Computed values

1. La3GeSeS (C2): BEEF-vdW density of electronic states g(E) within roughly 0.4 eV on either side of the Fermi level 0.443 states/eV per atom, E_mix (ref. La3GeSe2 and La3GeS2, both Immm) 4.474 meV/atom
2. ZrVRu2 (P4/mmm): HSE12s volume 15.6 Å³ per atom
3. SrAlGa4 (P6/mmm), fixed SrMgGa4 cell: rMS-RPBEl density of electronic states g(E) within roughly 0.2 eV on either side of the Fermi level 0.352 states/eV per atom
4. TiTaMo6 (Amm2): SevenNet-0 (machine-learned potential) lowest q = 0 optical phonon frequency ν_opt (minus sign if imaginary) 88.22 cm-1
5. monoclinic Ba2BiSbO6, +2% axial strain in the [100] direction: M06-SX calculated lowest direct band-gap energy E_dir 4.370 eV
6. Sc4InAl (P-6m2): BEEF-vdW calculated electronic band gap 0.00 eV
7. Ta3N5 (Cmcm): r2SCAN+SOC ΔEf -1.27 eV/atom; vs observed: formation enthalpy = -849.8 kJ/mol (powder, high-temperature oxide melt drop solution calorimetry)
8. V2Fe (P-3m1), pressurized to 2.5 GPa: LDA density of electronic states g(E) within roughly 0.2 eV on either side of the Fermi level 0.606 states/eV per atom
9. TiSn3S3Se5 (P3m1), -0.8% axial strain in the [1-100] direction: optPBE-vdW strain energy 0.491 meV/atom, uniaxial stress σ (positive in tension) -0.797 GPa
10. LaCoGe3 (I4mm): r2SCAN crystal density 7.436 g/cm³, mean distance to the closest neighbouring atom 2.488 Å, a-axis lattice constant 4.342 Å, cell parameter along the c axis 9.851 Å, average distance from the Ge site to the atoms in its nearest-neighbour shell 2.342 Å; vs observed: a = 4.35, c = 9.868 Å (diffraction)
11. α-FeSi2: HSEsol lowest q = 0 optical phonon frequency ν_opt (minus sign if imaginary) 236.3 cm-1
12. MoNi3 (Pmmm), on the lattice of MoPt3: LDA calculated electronic band gap 0.00 eV
13. MgSnCl6 (R-3): HSE06 (remark: without LO-TO splitting) highest phonon wavenumber at q = 0 (without LO–TO splitting) 317 cm-1
14. HfWMo2Te8 (C2): rVV10 (remark: without LO-TO splitting) highest phonon wavenumber at q = 0 (without LO–TO splitting) 237 cm-1
15. CaLaAuCu (P3m1): PBEsol calculated electronic band gap 0.00 eV
16. Ni4SnSiO8 (F-43m), at 4 GPa: PBEsol (remark: without LO-TO splitting) highest phonon wavenumber at q = 0 (without LO–TO splitting) 747 cm-1